First-principles data

Q: What does PET-OMAD-S (machine-learned potential) give for tetragonal Ta₂Nb₅ (I4/mmm) (remark: without LO-TO splitting)?
A: The ω_max(Γ) is 206 cm^-1.

Q: What does DFT (PBEsol) give for hexagonal LaPtAs (P6₃/mmc)?
A: The E_f is -1.30 eV per atom.

Task: estimate the rev-vdW-DF2 result for monoclinic La₄PAsSb₂ (P2/m) (under uniaxial strain of -1% in the [001] direction).
Answer: D(E) averaged from about 0.2 eV below to about 0.2 eV above E_F 0.138 states/eV per atom

Task: estimate the PET-OMat-S (machine-learned potential) result for cubic BeZn₃S₄ (P-43m) (under uniaxial strain of -0.8% in the [001] direction).
Answer: volume per atom 18.6 A^3/atom

Task: estimate the r2SCAN+D3(BJ) result for trigonal AlBP₂ (P3m1) (under uniaxial strain of +1.5% in the [1-100] direction).
Answer: calculated minimum vertical band gap 1.427 eV

In the lab, KNbO3 (P4mm) shows a volume of 12.98 Å³/atom (diffraction).
Q: What does MACE-MPA-0 (machine-learned potential) give for rhombohedral KNbO3 (R3m)?
A: The volume per atom is 13.7 A^3/atom.

As measured, Al (Fm-3m) has a band gap of 0 eV (a metal, no gap).
Q: What does r2SCAN+D3(BJ)-ATM give for orthorhombic Al (Cmcm)?
A: The calculated band gap is 0.00 eV.

Task: estimate the MACE-MPA-0 (machine-learned potential) result for LiAgSe (Cmme).
Answer: volume per atom 22.7 A^3/atom

Task: estimate the r2SCAN meta-GGA result for monoclinic Sn₂O₃ (P2₁/c).
Answer: lowest zone-center optical phonon frequency (negative if imaginary) 67.38 cm^-1, average electronic part of the relative permittivity 5.761 and long-wavelength refractive index n_∞ averaged over polarisation directions 2.400

Task: estimate the DFT-LDA result for rhombohedral MnHfCl₆ (R-3).
Answer: maximum spin magnetic moment on a single atom 4.364 Bohr magnetons

Task: estimate the HSE06 hybrid DFT result for tetragonal MnCu (P4/mmm).
Answer: D(E) averaged from about 0.4 eV below to about 0.4 eV above E_F 0.265 states/eV per atom, highest phonon frequency at q = 0 for the cell used in the calculation 230.4 cm^-1 and maximum spin magnetic moment on a single atom 4.402 Bohr magnetons

Task: estimate the PET-OMat-S (machine-learned potential) result for Ag3RhCu6 (Pm).
Answer: compression modulus 128 GPa

Q: What does SG4 give for HfTiIr2Au2Ga2 (P-4m2)?
A: The volume per atom is 15.6 A^3/atom.

Task: estimate the r2SCAN meta-GGA result for orthorhombic NbW₃ (Immm).
Answer: D(E) averaged from about 0.2 eV below to about 0.2 eV above E_F 0.353 states/eV per atom, mean Fermi speed 8.249 10⁵ m/s, unscreened plasma energy averaged over polarisation directions 6.886 eV and direction-averaged resistivity scaling figure of merit (ρ_0λ) 10.05 10⁻¹⁶ Ω m²

Task: estimate the r2SCAN meta-GGA result for trigonal GaAl₃N₂Sb₂ (P3m1).
Answer: volume per atom 18.1 A^3/atom

Task: estimate the DFT (PBEsol) result for CaMgS2 (P4/mmm) (+3.6% biaxial strain in the (001) plane).
Answer: calculated band gap 2.03 eV